Calculated properties

Within rev-vdW-DF2, Cl2CuK2Te (space group P4/nmm, no. 129) is found to have a ΔHf of -1.3 eV/atom.

Within r2SCAN, AlRhSiTc (space group Pmma, no. 51) is found to have a ΔHf of -0.8 eV/atom.

D022 Pd3Ta was studied in r2SCAN, where its ΔHf equals -0.5 eV/atom. As measured, it has a formation enthalpy of -0.3742 eV/atom (direct synthesis calorimetry at 1473 K).

Within r2SCAN, β-Cd3O6Te is found to have a ΔHf of -1.3 eV/atom.

B6MoNbTi (space group Cm, no. 8) was studied in r2SCAN, where its ΔHf equals -0.7 eV/atom.

Within r2SCAN+rVV10, γ-CsPbI3 (space group Pnma) is found to have a ΔHf of -1.2 eV/atom. In experiments on CsPbI3 (Pnma), the formation enthalpy is -538.9 kJ/mol (solution calorimetry in DMSO).

Within r2SCAN+rVV10, Cl6LiTl3 (space group Fm-3m, no. 225) is found to have a ΔHf of -1.3 eV/atom.

BiLiO3 (space group C2/m, no. 12) was studied in r2SCAN, where its ΔHf equals -1.3 eV/atom.